Simulation summary

When a neutral O interstitial in TaNbCN (space group Pmm2) (32-atom cell) is calculated with r²SCAN, the largest host-atom relaxation distance is 0.201 angstrom. We ran r2SCAN+D4 on a 2D slab of In3GaSe4 (indium gallium selenide) (space group Pm) (2 layers) and found that its electron band mass is 0.17 m₀. When a 2D slab of thallium(I) oxide is calculated with LDA, the electron affinity is 4.12 eV. When MnP-type PdSn is calculated with PET-OMat-S (machine-learned potential), the mean atomic volume is 19.9 Å3/atom. Experiment gives it a volume of 18.74 Å³/atom (diffraction). We ran PET-OMat-S (machine-learned potential) on a neutral vacancy on the Ge sublattice (site 2 of 2) in Ge3 Si5 (space group Amm2) (32-atom cell, Si-rich) and found that its defect formation enthalpy ΔHf is 2.81 eV. We ran rev-vdW-DF2 on Mo1 S2 Se2 W1 (space group Pm) and found that its mh* (harmonic average over directions) is 0.818 m₀. We ran WC on a N atom occupying an O lattice site (2-fold site) in K2 O7 Pb2 Si2 (space group P-3) (1 in 14) (remark: doubtful) and found that its computed largest gap near EF is 2.426 eV. We ran GGA-PBEsol on the (11-20) surface of Pb5 S1 Se2 Te2 (space group R3m) (4.4 Å film) and found that its ionisation energy is 4.78 eV.